First-principles data

- RbUAuTe3 (space group Cmcm): PET-OMat-S (machine-learned potential) mean atomic volume 35 Å^3/atom
- CaLa2Ni2 (space group Cmmm): PET-OMat-S (machine-learned potential) mean atomic volume 27 Å^3/atom
- SrAg4Ge2 (space group Cmmm): PET-OMat-S (machine-learned potential) mean atomic volume 21 Å^3/atom
- TaVP2O10 (space group P4mm): MACE-MPA-0 (machine-learned potential) mean atomic volume 12 Å^3/atom
- Nb2RhAu2 (space group Immm): r2SCAN mean atomic volume 17 Å^3/atom
- Mg4YCu2 (space group R-3m): PBEsol mean atomic volume 19 Å^3/atom
- MgCdZn2TeSe3 (space group Pm): PBEsol mean atomic volume 26 Å^3/atom
- Mg2Cd3Se2Te3 (space group Cm): HSE06 mean atomic volume 32 Å^3/atom
- Pd2Ga2Al (space group P-3m1): PET-OMat-S (machine-learned potential) mean atomic volume 17 Å^3/atom
- Ag7In3 (space group C2/m): PBEsol mean atomic volume 18 Å^3/atom
- Ti3Al (space group P63/mmc): PBEsol mean atomic volume 16 Å^3/atom [experimental value: volume 16.72 Å³/atom (300 K, diffraction)]
- Hf6CuZn5 (space group Immm): PBEsol mean atomic volume 17 Å^3/atom
- Hf2FePdSb2 (space group I-42d): r2SCAN mean atomic volume 20 Å^3/atom
- SrNi2Si (space group Pmmn): r2SCAN mean atomic volume 18 Å^3/atom
- Ti3VZnAlC2 (space group Cm): r2SCAN mean atomic volume 13 Å^3/atom
- TaNbN (space group P21/m): PBEsol mean atomic volume 13 Å^3/atom
- Pt2Co5Cu (space group Cmmm): EAM (force field) mean atomic volume 12 Å^3/atom
- Sr2Nb2O7 (space group C2/m): r2SCAN+D3(BJ) mean atomic volume 18 Å^3/atom [experimental value: Sr2Nb2O7 (Cmc21): volume 13.58 Å³/atom (diffraction)]
- CsCaSbBr6 (space group P312): HSE06 mean atomic volume 43 Å^3/atom
- Sc6HfZrO2 (space group Cm): HSE06 mean atomic volume 19 Å^3/atom
- BiInSe3 (space group Pnma): HSE06 mean atomic volume 29 Å^3/atom
- Sc2O3 (space group R-3c): PBEsol mean atomic volume 12 Å^3/atom [experimental value: Sc2O3 (Ia-3): volume 11.92 Å³/atom (diffraction)]
- NaScS2 (space group R-3m): PBEsol mean atomic volume 20 Å^3/atom
- BaPdNiZn (space group R3m): SevenNet-0 (machine-learned potential) mean atomic volume 23 Å^3/atom
- Mg4As7P (space group P1): MACE-MPA-0 (machine-learned potential) mean atomic volume 27 Å^3/atom
- Mg3Y3PdCu2 (space group P-62m): PBEsol mean atomic volume 21 Å^3/atom
- Ca3Hg2P4 (space group C2/m): r2SCAN mean atomic volume 22 Å^3/atom
- RuCu4Ni4 (space group I4/mmm): PBEsol mean atomic volume 11 Å^3/atom
- Rh6Mg4InGa (space group I4/mmm): r2SCAN mean atomic volume 15 Å^3/atom
- Ir4Pb3Ge (space group Pmm2): PBEsol mean atomic volume 19 Å^3/atom
- TlSe-type InGaSe2 (space group I4/mcm): LDA mean atomic volume 24 Å^3/atom
- Sc2Hf2PdPt11 (space group I4/mmm): r2SCAN mean atomic volume 16 Å^3/atom